Computed values

* Ti6Al2C (Fm-3m): OFR2 (remark: the magnetic order is undecided) total magnetic moment per atom 0.23 μB per atom
* orthorhombic SrNbO3 (strontium niobium oxide) (#62), neutral vacant oxygen site (Vac(O)): r2SCAN with the RPA's correction formation energy of a neutral vacancy of the highest-electronegativity element, including the random phase approximation correction 6.48 eV
* orthorhombic Cd2GeP4 (#62), (0 0 1) face: the study of adsorption in HSE06 (starting from r2SCAN's structures) DFT-HSE06 adsorption energy of atomic oxygen 0.16 eV
* monoclinic ordered Hf2.5Zr0.5C2 (#12): PBEsol, harmonic lowest zone-centre optic phonon wavenumber calculated with PBEsol (negative when imaginary) 107 cm^-1, PBEsol wavenumber of the highest mode at q = 0 with no LO-TO correction 636 cm^-1, PBEsol frequency of the softest cell-doubling mode (negative values denote imaginary modes) 43 cm^-1, largest imaginary phonon frequency from PBEsol (shown as negative, 0 if none) 0 cm^-1, maximum lattice vibrational frequency at the PBEsol level 636 cm^-1, PBEsol mean phonon frequency ⟨ω⟩ 314 cm^-1
* monoclinic ordered Sc0.25In0.75N (#8): r2SCAN+rVV10 volume per atom 15.2 Å³ per atom
* monoclinic KBiP2S6 (#4): r2SCAN volume per atom 25.1 Å³ per atom; vs experiment: volume = 24.25 Å³/atom (293 K, diffraction)
* monoclinic GaAlSe3 (gallium aluminum selenide) (#9): r2SCAN high-frequency dielectric constant ε_∞ (r2SCAN) 6.29
* HfN (P63/mmc), (10-10) surface: r2SCAN r2SCAN E_ads(H2O, molecular) -0.87 eV
* AgHg2BSe4 (I-42m): r2SCAN+rVV10 volume per atom 23.8 Å³ per atom
* trigonal beryllium perrhenate (#164): r2SCAN ECS flatness 1, area fraction of {0001} facets in the Wulff shape 0.0 %
* monoclinic intermetallic Ba8Au5 (#12), (2 0 -1) face: r2SCAN E_vac − E_F 2.68 eV
* HfRhGa (P-62m), (10-11) surface: r2SCAN surface energy σ 1.85 J/m²
* Ti3VMo (P21/m), (21-1) surface: r2SCAN E_vac − E_F 4.37 eV
* Hf3C2Sb (P63/mmc): r2SCAN formation enthalpy -0.93 eV atom⁻¹
* RaNb2O6 (P21/c): HSE06 calculated bandgap energy 4.11 eV
* Zr6PtPb2 (P-62m): r2SCAN+rVV10 bulk modulus B_0 119 GPa